Computed values

PBEsol+DMFT at 600 K with a fixed double counting run on RhBi2 (P-1) finished: smaller of the magnetic-ion shares of the valence and conduction band edge states in DMFT, taken as 0 when no gap exists or a wide band sets it = 0.00 %
r²SCAN+U run on Al2RuO5 (C2/c) finished: ΔE_f = -2.48 eV atom⁻¹
r²SCAN run on RbBeSb (#194) finished: volumetric mass density = 4.01 g/cc, decomposition energy (negative if stable) = 51 meV/atom, cohesive energy per atom = 2.70 eV atom⁻¹
r²SCAN run on U5Co3Ni (P3m1), (11-20) surface finished: surface energy per unit area = 1.77 J/m^2
r²SCAN run on CaMgCoSnS₄ (#11) finished: volumetric mass density = 3.40 g/cc, decomposition energy (negative if stable) = 97 meV/atom, cohesive energy per atom = 4.14 eV atom⁻¹
r²SCAN run on MgTcO₃ (#148) finished: ΔE_f = -2.18 eV atom⁻¹
r²SCAN run on K₅TiVOF₁₂ (#8) finished: magnetic moment = 0.00 μ_B/atom
r²SCAN run on CrV(PO4)N (C2) finished: volume per atom = 10.9 Å³/atom
r²SCAN+rVV10 run on Cu₃AlP₂ (#33) finished: magnetic moment = 0.00 μ_B/atom
r²SCAN+DMFT at 600 K, paramagnetic run on vanadium monoselenide (#194), double counting: following, bands: r2scan, kelvin: 600 finished: max. long-lived local moment m_z (DMFT, PM phase) = 2.89 Bohr magnetons, maximum instantaneous local moment along a single axis (DMFT) = 3.02 Bohr magnetons
r²SCAN run on Ba₄Sb₂O₉ (#15) finished: ΔE_f = -2.44 eV atom⁻¹
r²SCAN run on BaLa₅Ga₃ (#38) finished: magnetic moment = 0.22 μ_B/atom
r²SCAN run on NaSr₂Se (#129) finished: volumetric mass density = 2.92 g/cc, decomposition energy (negative if stable) = 38 meV/atom, cohesive energy per atom = 2.95 eV atom⁻¹, D(E_F) = 0.47 per eV per atom
r²SCAN+DMFT at 600 K run on AgCuF₃ (#2) finished: smaller of the magnetic-ion shares of the valence and conduction band edge states in DMFT, taken as 0 when no gap exists or a wide band sets it = 0.00 %
r²SCAN run on Ti₃CdB₄ (0001) surface (#187) finished: surface energy per unit area = 1.61 J/m^2
r²SCAN run on Li3ScNi2 (Fd-3m) finished: volume per atom = 16.6 Å³/atom
r²SCAN run on kagome FeSn (P6/mmm) finished: largest local moment = 2.60 Bohr magnetons, μ_0M = 0.76 T, unsigned degree of spin polarisation at E_F = 7 %, E(lowest non-FM order) − E(FM) = 12 meV per magnetic atom; vs measured: ordered moment = 1.85 μB (for Fe, at 100 K, by neutron diffraction, on a powder)
r²SCAN run on Ta₆Re₄Au (#139) finished: volume per atom = 16.7 Å³/atom
r²SCAN+rVV10 run on YScTe₃ (#15) finished: volume per atom = 32.1 Å³/atom
r²SCAN run on TaRhCu (#44) finished: volume per atom = 14.3 Å³/atom
r²SCAN+rVV10 run on Y2ZnNiSe5 (Cmc21) finished: magnetic moment = 0.00 μ_B/atom
r²SCAN+D4 run on tellurium dioxide (#62) finished: volumetric mass density = 6.15 g/cc, decomposition energy (negative if stable) = 71 meV/atom; vs measured: TeO2 (paratellurite, P41212): density = 6 g/cm³ (293 K)
r²SCAN+rVV10 run on CuGaP (#156) finished: volumetric mass density = 5.26 g/cc, decomposition energy (negative if stable) = 57 meV/atom, cohesive energy per atom = 3.86 eV atom⁻¹, D(E_F) = 0.11 per eV per atom
r²SCAN+D4 run on Bi₂SbSe₃ (#164) finished: bulk modulus B_0 = 32 GPa
DD-RSH-CAM with spin-orbit coupling run on Ga₂SbP (#122) finished: calculated E_g^dir − E_g (DD-RSH-CAM) = 0.06 eV
r²SCAN+rVV10 run on beryllium bromide (100) surface (#57) finished: surface energy per unit area = 0.10 J/m^2
r²SCAN run on Sr5CaRu3H18 (Imm2) finished: volume per atom = 11.8 Å³/atom
r²SCAN run on Bi3HfIr4O14 (R-3m) finished: ΔE_f = -1.40 eV atom⁻¹
r²SCAN run on Cu₄Ti₃O₈ (#166) finished: shear modulus G = 52 GPa, E-modulus = 140 GPa
r²SCAN run on ZrMoN₂ (#194) finished: bulk modulus B_0 = 292 GPa
r²SCAN run on Cu₅AlO₄ (#123) finished: volumetric mass density = 6.30 g/cc, decomposition energy (negative if stable) = 311 meV/atom, cohesive energy per atom = 4.36 eV atom⁻¹, D(E_F) = 0.31 per eV per atom
r²SCAN run on Os₂Si (#62) finished: ΔE_f = -0.20 eV atom⁻¹